First-principles data

crystal & space group & case & measured & functional & volume [Å3/atom] \\
\hline
C15 ZrZn2 & Fd-3m & - & volume 16.86 Å³/atom (diffraction) & RPBE & 17.3 \\
delta-titanium(III) nitride & - & - & volume 9.51 Å³/atom (diffraction) & rSCAN & 9.5 \\
Pb3HgS4 & R-3m & - & - & DFT-PBEsol & 24.3 \\
Ni2CoInSb & P3m1 & - & - & MACE-MPA-0 (machine-learned potential) & 15.7 \\
thortveitite-type cadmium diarsenate & - & - & volume 13.55 Å³/atom (293 K, diffraction) & CHGNet 0.3.0 (machine-learned potential) & 14.5 \\
AsSbSe3 & Pnma & - & - & r²SCAN+D4 & 26.6 \\
HfTa4NbC6 & P3m1 & - & - & DFT-PBEsol & 11.2 \\
ordered SnS0.5Se1.5 & P-3m1 & ordered P-3m1 structure with 25% unlike-atom pairs & - & PBE+D3(BJ) & 24.7 \\
TiFe5Co6 & P2/m & - & - & DFT (LDA) & 10.8 \\
ZrHfO4 & P-4m2 & -1% biaxial strain in the (001) plane & - & PET-MAD-S 1.6 (machine-learned potential) & 11.0 \\
Sc2Ge2Se2S3 & P3m1 & ε_biax = -1% in the (0001) plane & - & DFT (LDA) & 20.2 \\
γ′-NbCo3 & - & - & - & DFT-r2SCAN & 11.7 \\
Mo3MnC3 & Cmcm & - & - & DFT-PBE & 10.5 \\
polar orthorhombic hafnium(IV) oxide & Pca2_1 & - & HfO2 (P21/c): volume 11.53 Å³/atom (diffraction) & DFT (LDA) & 10.6 \\
NbTiCN & Cm & - & - & MACE-MPA-0 (machine-learned potential) & 10.4 \\
LiZn7 & P-6m2 & - & - & DFT-PBEsol & 14.0 \\
ordered Cs0.5Rb0.5SrCl3 & Amm2 & ε_biax = -0.5% in the (001) plane & - & PET-OMAD-S+D3(BJ) (machine-learned potential) & 30.4 \\
ordered MoS0.25Se0.25Te1.5 & P3m1 & - & - & rev-vdW-DF2 & 23.7 \\
RuNi3Ge3Si & Pm & ε_biax = +2.4% in the (001) plane & - & DFT-PBEsol & 13.5 \\
Cd2ZnS3 & Imm2 & at 1.5 GPa & - & DFT-PBE & 23.4 \\
La4Mn3O10 & I4/mmm & - & - & PBE+U & 13.2 \\
TaVN & P4/nmm & - & - & DFT-PBEsol & 11.4 \\
NbWO5 & I4mm & at 3 GPa & - & DFT-PBE & 18.2 \\
β-plumbous oxide & Pbcm & Pbcm input cell & volume 19.08 Å³/atom (diffraction) & rev-vdW-DF2 & 19.6 \\
InGa2N3 & P6_3mc & - & - & GFN1-xTB (tight binding) & 14.3 \\
CsKH6PbO6 & R3 & - & - & DFT-r2SCAN & 12.0 \\
PdAg7 & Pmm2 & - & - & PET-OMAD-S (machine-learned potential) & 16.3 \\
ordered Hg0.5Zn0.5Te & P-4m2 & under uniaxial strain of -0.75% in the [110] direction & - & PET-OMat-S+D3(BJ) (machine-learned potential) & 31.5 \\
Rb2KFeF6 & Fm-3m & - & volume 17.44 Å³/atom (293 K, diffraction) & WC & 17.4 \\
SnSi3CGe3 & Pm & ε_biax = +2% in the (001) plane & - & DFT-r2SCAN & 20.5 \\
Gd3Au6Ga2 & Im-3m & - & - & PBE+U & 21.9 \\
wurtzite copper monochloride & - & - & volume 21.25 Å³/atom (diffraction) & PBEsol+D3(BJ) & 18.2 \\